Simulation summary

At the HSE06 level, Li2CdSnSe4 in Pna21 shows a calculated minimum direct band gap of 2.51 eV and a calculated energy gap including spin-orbit interaction of 2.37 eV. Measurements on it find a band gap of 2.2 eV (powder, diffuse reflectance). According to r2SCAN, N<sub>6</sub>WZr<sub>3</sub> in Ibca (elements: metals) has a formation energy of the most stable exchange antisite pair of -0.25 eV. According to r2SCAN+rVV10, a (100)-oriented Al<sub>3</sub>Zr<sub>2</sub> surface in Fdd2 has an electron work function of 3.9 eV. At the r2SCAN level, In3AlN4 in Pmn21 shows a formation energy per atom of -0.5 eV/atom.